Calculated properties

Formula, Symmetry, Case, Functional, Remark, Highest-frequency Γ mode without LO–TO splitting [cm⁻¹], observed
ordered Sc0.25Ga0.75N, "Pm-3m, No. 221", "+1.5% (110) biaxial strain, out-of-plane dimension fixed", DFT (PBEsol), without LO-TO splitting, 560, -
In3GaNAs3, "Pmm2, No. 25", -, DFT (PBEsol), without LO-TO splitting, 397, -
Mg2CdZnO4, Pm, +1.6% biaxial strain in the (001) plane, DFT (PBEsol), without LO-TO splitting, 565, -
GaSe, -, sheet, r2SCAN meta-GGA, without LO-TO splitting, 308, -
Hg4Se3S, P-43m, -, rev-vdW-DF2, without LO-TO splitting, 225, -
PbSnCO, "P3m1, No. 156", -, rev-vdW-DF2, without LO-TO splitting, 561, -
zinc blende BeSe, "F-43m, No. 216", -, DFT (PBEsol), without LO-TO splitting, 509, "BeSe (F-43m): highest zone-centre phonon = 501 cm⁻¹ (film, Raman scattering)"
rhombohedral Sb, -, P = 6 GPa, DFT (PBE), without LO-TO splitting, 123, "Sb (A7 (Sb-I), R-3m) at ambient pressure: highest zone-centre phonon = 149.8 cm⁻¹ (300 K, Raman spectroscopy)"
anatase (TiO2), -, under uniaxial strain of -1% in the [001] direction, PET-OMAD-S (machine-learned potential), without LO-TO splitting, 608, "unstrained TiO2 (anatase, I41/amd): highest zone-centre phonon = 639 cm⁻¹ (powder, Raman)"
In2PAs, R-3m, -, MACE-MPA-0 (machine-learned potential), without LO-TO splitting, 187, -
Cd5S2Se2Te, R3m, -, PET-OMat-S+D3(BJ) (machine-learned potential), without LO-TO splitting, 283, -
TiSi, Cmmm, -0.5% biaxial strain in the (010) plane, DFT (PBE), without LO-TO splitting, 357, -
ordered Ge0.125Si0.875, "Pm, No. 6", +2.4% axial strain along [001] at fixed cross-section, PET-MAD-S 1.6 (machine-learned potential), without LO-TO splitting, 490, -
fluorite-type CoSi2, -, P = 15 GPa, GFN1-xTB (tight binding), without LO-TO splitting, 405, -
MoW2N3, "P-62c, No. 190", -, PET-MAD-S 1.6 (machine-learned potential), without LO-TO splitting, 550, -
ordered Sn0.25Si0.75O2, "Immm, No. 71", +3% (010) biaxial strain, DFT (PBEsol), without LO-TO splitting, 849, -